Simulation summary

## SnHf3Se8 (No. 81)
DFT (LDA) results
remark: doubtful: it relaxed to a cell whose proportions differ from the given one's by over 8%
electron effective mass: 0.35 mₑ

## Ga2AlAs3 (Imm2), -0.8% biaxial strain in the (001) plane
DFT-PBEsol results
E_strain: 1.042 meV/atom
average in-plane normal stress (+ tensile, − compressive): -0.913 GPa

## SnSi3C4 (Amm2)
PET-OMat-S (machine-learned potential) results
Hill-averaged shear modulus GH: 140.5 GPa
E_Hill: 333.7 GPa

## SiGe5P8 (Pm)
PET-MAD-S 1.6 (machine-learned potential) results
lowest ω_opt(Γ) (< 0 if imaginary): -127.5 cm⁻¹

## ThCr2Si2-type SrPd2Sb2, +1.5% biaxial strain parallel to (001), zero out-of-plane strain
DFT-PBEsol results
average distance from each atom to its closest neighbor: 2.847 Å
shortest Sr–neighbor distance in the first coordination shell: 3.590 Å
largest Sr–ligand distance in the first coordination shell: 3.986 Å

## Ga2SeS (P63mc), -1% uniaxial strain along [1-100]
mBJ results
electron effective mass: 0.54 mₑ

## InGaAl2P3As (No. 38), 50% unlike-species pairs, Amm2 ordering
DFT (LDA) results
remark: doubtful: it includes the strain energy of another functional's geometry
heat of formation: -0.4 eV per atom

## YErV2O8 (No. 82)
DFT-PBEsol results
heat of formation: -3.0 eV per atom

## ZrNiSi2 (Pmn21), +1% biaxial strain in the (001) plane
DFT-PBEsol results
density of states within about 0.2 eV of the Fermi energy: 0.277 states/eV per atom
E_strain: 2.590 meV/atom
average in-plane normal stress (+ tensile, − compressive): 3.062 GPa

## Pb2ZrSnO6 (P4mm), at 7.5 GPa
DFT-PBEsol results
calculated electronic band gap: 2.4 eV

## rock-salt AgF (Fm-3m)
DFT-PBE results
density: 6.686 g/cc
average distance from each atom to its closest neighbor: 2.507 Å
unit cell dimension a: 5.014 Å
average Ag-site bond length (6 nearest neighbors): 2.507 Å
measured: density = 7.076 g/cm³ (rock salt (B1)), a = 4.936 Å (rock salt, 300 K, powder X-ray diffraction)

## NaZn2Al2 (No. 139)
PET-OMat-S (machine-learned potential) results
average volume per atom: 20 Å³ per atom

## zinc-blende aluminum nitride, +2% biaxial strain parallel to (111), zero out-of-plane strain
PW91 results
lowest ω_opt(Γ) (< 0 if imaginary): 595.7 cm⁻¹
average electronic part of the relative permittivity: 4.673
isotropically averaged refractive index n(λ → ∞): 2.162
birefringence (ne − no): -0.017
measured: unstrained AlN (wurtzite, P63mc): refractive index = 2.15 (300 K, infrared); unstrained AlN (zinc blende, F-43m): electronic permittivity = 4.2

## B2 MnNi, fixed MnZn cell
DFT-r2SCAN results
calculated electronic band gap: 0.0 eV
measured: unstrained MnNi (L1_0, P4/mmm): band gap = 0 eV (a metal, no gap)

## MnCoPt6 (Pmm2)
MACE-MPA-0 (machine-learned potential) results
remark: without LO-TO splitting
maximum zone-center phonon frequency (no LO-TO splitting): 188 cm⁻¹

## BeBrCl (Ima2), +2% uniaxial strain along [001]
PBE+D3(BJ) results
remark: doubtful
directionally averaged hole effective mass (harmonic mean): 3.211 mₑ

## Hg4SSe2Te (No. 156)
PBE0 results
calculated electronic band gap: 0.7 eV

## EuAl2Si2 (No. 164), +1.5% [0001] uniaxial strain
PBE+U results
maximum local spin moment: 6.825 Bohr magnetons

## NbMoO4, two-dimensional structure, both in-plane lattice constants changed by +2.4%
DFT-PBEsol results
average distance from each atom to its closest neighbor: 2.050 Å
thickness d from the bottommost to the topmost atom: 2.342 Å
shortest Nb–neighbor distance in the first coordination shell: 2.065 Å
largest Nb–ligand distance in the first coordination shell: 2.093 Å

## RhCo6 (Cmcm)
DFT-PBEsol results
density: 9.313 g/cc
average distance from each atom to its closest neighbor: 2.305 Å
unit cell dimension a: 7.238 Å
lattice parameter b: 5.653 Å
unit cell dimension c: 7.956 Å
average Rh-site bond length (10 nearest neighbors): 2.445 Å

## CoNbSe4 (P-6m2)
DFT-r2SCAN results
density of states within about 0.2 eV of the Fermi energy: 0.728 states/eV per atom

## TiSiO4 (I41md)
DFT-PBEsol results
directionally averaged hole effective mass (harmonic mean): 1.539 mₑ

## Th2AsPTe2 (No. 115)
SevenNet-0 (machine-learned potential) results
lowest ω_opt(Γ) (< 0 if imaginary): -63.59 cm⁻¹

## MgZnAl4O8 (No. 216), +1.5% biaxial strain parallel to (111), zero out-of-plane strain
HSE06@PBE results
calculated direct gap Eg,dir: 6.024 eV